DFT results

* Ba4ZrTiSn2O12 (space group I4/mmm), +2% biaxial strain in the (100) plane, other dimensions held: DFT-PBEsol calculated electronic band gap 1.7 eV
* BaLaTi2O6 (space group Fm-3m): DFT (LDA) bulk modulus B 207 GPa
* ZnGaAlSe4 (space group I-4): PBEsol+D3 V/N 23 Å³ per atom
* MgCdSn2P4 (space group I-4), +1% isotropic strain within the (001) plane: DFT-PBEsol calculated electronic band gap 0.8 eV
* In2ScAlN4 (space group Pm): PET-OMat-S (machine-learned potential) bulk modulus B 136 GPa
* VNbCSi (space group R3m): PET-MAD-S 1.6 (machine-learned potential) bulk modulus B 194 GPa
* corundum-type titanium(III) oxide, under uniaxial strain of +1% in the [11-20] direction: revPBE (remark: doubtful) average DOS within approximately ±0.2 eV of the Fermi level 0.402 states/eV per atom
* SrAl2TiO6 (space group R32), at 1.5 GPa: DFT-r2SCAN volume change -0.863 %
* gallium telluride (GaTe), 2D sheet: DFT-r2SCAN ⟨dNN⟩ 2.552 angstrom, thickness d from the bottommost to the topmost atom 4.948 angstrom, lattice parameter a 4.080 angstrom, average of the 3 shortest interatomic distances from the Te site 2.670 angstrom
* TiAgSi2 (space group P4/nmm): PET-OMAD-S (machine-learned potential) lowest zone-center optical phonon frequency (negative if imaginary) 52.30 cm-1
* BaPd2CTe (space group P4mm), -1% biaxial strain in the (001) plane: DFT-PBEsol average DOS within approximately ±0.2 eV of the Fermi level 0.394 states/eV per atom, total energy per atom referenced to zero strain 1.580 meV per atom, average of the two in-plane principal stresses (tension taken as positive) -1.135 GPa
* CrVO4-type PVO4 (space group Cmcm), spins alternating (001) planes: LDA+U (remark: doubtful: it includes the strain energy of another functional's geometry) ΔE with respect to the FM-initialized state -15.67 meV per V atom
* Mg2CuGeO4 (space group Cm), +1.5% uniaxial strain along [001]: optB88-vdW V/N 11 Å³ per atom
* CsCl-type CsAu (space group Pm-3m), at 4 GPa: DFT-PBEsol calculated electronic band gap 0.5 eV; vs observed: CsAu (Pm-3m) at ambient pressure: optical gap 2.5 eV (strong excitonic absorption threshold, weaker absorption at lower energies, optical absorption)
* ScAlN2 (space group P3m1): DFT-PBEsol lowest zone-center optical phonon frequency (negative if imaginary) 114.0 cm-1
* potassium magnesium fluoride (KMgF3) (space group Pm-3m), lattice parameters set to KMnF3 values: DFT-PBE calculated electronic band gap 6.1 eV
* H4AsF (space group P6_3mc): DFT (LDA) V/N 19 Å³ per atom
* Y2GeSiO7 (space group Cm), +0.5% biaxial strain in the (010) plane: DFT-PBE CBM effective mass 0.48 m_e
* Ni8GeSi7 (space group R3): MACE-MPA-0 (machine-learned potential) VRH shear modulus G 60.86 GPa, Hill-averaged Young's modulus 164.2 GPa, elastic modulus C11 271.6 GPa, elastic modulus C12 139.1 GPa, elastic modulus C13 140.6 GPa, elastic modulus C33 253.4 GPa
* Li2PbGeS4 (space group I-4), -1% biaxial strain in the (001) plane: SevenNet-0 (machine-learned potential) V/N 24 Å³ per atom
* MgZnO2 (space group Pmn21): DFT-r2SCAN calculated Eg^dir 2.369 eV; vs observed: MgZnO2 (alloy, P63mc): band gap 4.5 eV (film)
* layered Li2MnO3 (space group C2/m), under uniaxial strain of +1.6% in the [010] direction: DFT (LDA) V/N 8 Å³ per atom; vs observed: unstrained Li2MnO3 (C2/m): volume 8.32 Å³/atom (diffraction)
* magnesium telluride (MgTe) (space group Fm-3m): DFT-r2SCAN bulk modulus B 50 GPa
* CsCl-type ruthenium aluminide, +0.75% isotropic strain within the (111) plane: DFT-PBEsol average DOS within approximately ±0.2 eV of the Fermi level 0.790 states/eV per atom, Fermi-surface average of vF 5.594 10⁵ m/s, total energy per atom referenced to zero strain 1.962 meV per atom, average of the two in-plane principal stresses (tension taken as positive) 3.285 GPa